hcp copper was studied in GGA-PBE, where its mean atomic volume equals 12.0 Å³ per atom. Measurements on Cu (Fm-3m) find a volume of 11.83 Å³/atom (diffraction). tetragonal Sr2TiRuO6 in I4/m (+1.6% (001) biaxial strain, out-of-plane dimension fixed) was studied in GGA-PBEsol (remark: doubtful: the run may have ended in a false, metastable or unconverged electronic or spin state), where its shortest center-to-vertex distance in the Sr coordination polyhedron equals 2.771 Å and its maximum distance from Sr to its first-shell neighbors equals 2.795 Å. monoclinic Pb4C3Ge in Cm was studied in GGA-PBE, where its average distance from the Pb site to the atoms in its nearest-neighbour shell equals 2.952 Å. A nanosheet of gallium(III) phosphide (lattice fixed to that of InP) was studied in HSEsol (remark: doubtful: this k-mesh is coarse for a metal), where its work function equals 5.92 eV. Within DFT-LDA, a nanosheet of BiAsSe2Te (remark: doubtful) is found to have an IP of 6.04 eV. Ni3PdSi4 in Pm was studied in GFN1-xTB (tight binding) (remark: doubtful: it relaxed to a cell whose proportions differ from the given one's by over 8%), where its mean atomic volume equals 14.4 Å³ per atom. δ-tungsten mononitride in P-6m2 was studied in GGA-PBE, where its DOS at the Fermi level equals 0.524 states/eV per atom and its mean Fermi velocity ⟨v_F⟩ equals 6.947 10⁵ m/s. Cu8O2SeS in F-43m (-1% biaxial strain in the (001) plane) was studied in PET-OMat-S (machine-learned potential), where its mean atomic volume equals 16.9 Å³ per atom. Within GGA-PBEsol, tetragonal CsKSn2Br6 in P4/mmm is found to have a crystal density of 3.842 g cm⁻³, an average nearest-neighbor distance of 3.115 Å, a cell parameter a of 5.769 Å, a unit-cell edge length c of 11.54 Å and a Br-site bond length averaged over the 2 nearest neighbours of 2.885 Å. Pt3Fe in R-3m was studied in revTPSS, where its net magnetic moment μ equals 0.91 μB/atom. As measured, Pt3Fe (disordered, Fm-3m) has a saturation moment per atom of 1 μB (disordered by plastic deformation, 24.9 at.% Fe). trigonal Ge2SiC in P3m1 was studied in rev-vdW-DF2, where its mean atomic volume equals 16.6 Å³ per atom. Within PBE+D3(BJ), 1T-platinum diselenide in P-3m1 (+3% isotropic strain within the (0001) plane) is found to have a lowest Γ-point phonon frequency excluding acoustic modes (imaginary reported as negative) of 149.9 1/cm. Within GGA-PBEsol, trigonal RuCo in P3m1 is found to have a DOS near E_F (about ±0.2 eV) of 1.021 states/eV per atom, a spin polarization near E_F of -11.10 % and a largest local spin magnetic moment μ_spin of 1.392 μ_B. HfNbN2 in C2/m (+1.2% uniaxial strain along [100]) was studied in GGA-PBE, where its maximum distance from Hf to its first-shell neighbors equals 2.276 Å and its mean lateral strain ε_lat equals -0.320 %. Within GFN1-xTB (tight binding), moissanite-6H (silicon carbide) (under uniaxial strain of +1% in the [11-20] direction) is found to have an electron effective mass of 0.61 m₀. Experimentally, unstrained SiC (6H, P63mc) has an electron mass of 0.69 m_e. Within GGA-PBEsol, orthorhombic TiPtSi in Pnma (+3% isotropic strain within the (001) plane) is found to have a strain-induced change in total energy of 26.58 meV atom⁻¹ and a half-trace of the in-plane stress tensor (compression negative) of 9.506 GPa. Cs2RbI3 in I4/mmm was studied in GGA-PBE, where its calculated smallest direct gap equals 3.755 eV. Within GGA-PBE, rhombohedral Mg5S4Se in R3m is found to have an enthalpy of formation of -1.39 eV per atom. Within GGA-PBEsol, orthorhombic WCr2Si6 in C222 (-1% isotropic strain within the (001) plane) is found to have a maximum distance from W to its first-shell neighbors of 2.553 Å and a strain along the (001) plane normal of 0.563 %. cubic La3AlGe in Pm-3m was studied in PET-OMat-S (machine-learned potential), where its mean atomic volume equals 37.5 Å³ per atom. Within MACE-MPA-0+D3(BJ) (machine-learned potential), monoclinic CuInBr2I2 in P2/m is found to have a lowest Γ-point phonon frequency excluding acoustic modes (imaginary reported as negative) of -47.34 1/cm. tetragonal TiVO4 in I-4m2 (-1.2% isotropic strain within the (110) plane) was studied in GGA-PBEsol, where its strain along the (110) plane normal equals 1.243 %. Within PBE+D3(BJ), orthorhombic Sb2Se3 in Pnma (+2% biaxial strain in the (100) plane) is found to have an electron effective mass of 0.28 m₀. In the lab, unstrained Sb2Se3 (Pnma) shows an electron mass of 2.2 m_e. orthorhombic KAlZr2O6 in Amm2 was studied in GGA-PBE, where its crystal density equals 3.071 g cm⁻³, its average nearest-neighbor distance equals 1.978 Å, its cell parameter a equals 7.311 Å, its b-axis lattice constant equals 5.727 Å, its unit-cell edge length c equals 8.898 Å and its average distance from the Al site to the atoms in its nearest-neighbour shell equals 1.838 Å.